## CaMg3Se4 [Cm], at 2 GPa
GW (G0W0 from r2SCAN) results
calculated Eg (direct): 3.465 eV

## ordered Mg0.5Cd0.5Te [P-4m2], +3% biaxial strain in (001), no Poisson relaxation
PBEsol0 results
calculated Eg (direct): 2.539 eV

## BaHgSe2 [Amm2]
hybrid DFT (HSE06) results
calculated Eg (direct): 2.111 eV
experiment: BaHgSe2 (Pmc21): band gap = 1.56 eV (optical diffuse reflectance spectroscopy)

## SrGeP2 [I-42d]
hybrid DFT (HSE06) results
calculated Eg (direct): 2.088 eV

## BiBr3 [C2/m]
hybrid DFT (HSE06) results
calculated Eg (direct): 3.451 eV

## RbBrF2 [R-3m], -0.75% (0001) biaxial strain
LDA (VWN) results
calculated Eg (direct): 2.812 eV

## Hf2SnS6 [P-3m1], at 1.5 gigapascals
r2SCAN+D3(BJ)+SOC results
calculated Eg (direct): 2.024 eV

## AgAcPH [P4/nmm], +3.6% [100]/[001] shear strain
r2SCAN-L results
calculated Eg (direct): 0.411 eV

## CaRuO4 [I41/a], +0.5% (001) biaxial strain
r2SCAN0 results
calculated Eg (direct): 3.422 eV
maximum local spin moment: 1.189 Bohr magnetons

## Ag2ZnSnS3Se [P1]
AM05 results
calculated Eg (direct): 0.374 eV

## InAsO3 [R3m]
DD-PBE0 results
calculated Eg (direct): 5.823 eV

## ordered Mg0.5Cd0.5Se [P-4m2], -3.6% (001) biaxial strain
HSEsol results
calculated Eg (direct): 2.298 eV

## HgSiF6 [R-3]
HSE03 results
calculated Eg (direct): 5.271 eV

## tetragonal PbTiO3
HISS results
calculated Eg (direct): 4.511 eV

## Lu2SiO5 [I41/amd], lattice parameters set to Sc2SiO5 values
hybrid DFT (HSE06) results
calculated Eg (direct): 4.842 eV
experiment: unstrained Lu2SiO5 (C2/c): optical gap = 6.6 eV (8 K)

## MgNaAgSnS4 [I-4], +0.8% uniaxial strain along [001]
hybrid DFT (HSE06) results
calculated Eg (direct): 2.592 eV

## BeCdGe2As4 [I-4], lattice parameters set to BeCdSi2As4 values
hybrid DFT (HSE06) results
calculated Eg (direct): 1.376 eV

## TlMgScI2Br4 [C2]
hybrid DFT (HSE06) results
calculated Eg (direct): 3.939 eV

## stannite Cu2CdSnS4 [I-42m]
HISS results
calculated Eg (direct): 1.813 eV
experiment: band gap = 1.29 eV (stannite, direct)

## SnGe2STe2 [P3m1], at 2 gigapascals
DFT-LDA results
calculated Eg (direct): 0.432 eV

## La3AuS6 [P-1], -3.6% biaxial strain in (001), no Poisson relaxation
hybrid DFT (HSE06) results
calculated Eg (direct): 1.914 eV
E_strain: 36.20 meV per atom
mean in-plane stress σ∥ (positive = tensile): -6.740 GPa

## KRbNaBiF6 [F-43m], on the lattice of KRbNaInF6
TM results
calculated Eg (direct): 5.057 eV

## MgZnO2 [P-4m2], +2% uniaxial strain along [001]
B3LYP results
calculated Eg (direct): 4.066 eV
experiment: MgZnO2 (alloy, P63mc): band gap = 4.5 eV (film)

## 3R-MoSe2, -2.4% [0001] uniaxial strain
rev-vdW-DF2 results
calculated Eg (direct): 1.464 eV
experiment: unstrained MoSe2 (P63/mmc): smallest direct gap = 1.47 eV (single crystal, optical absorption)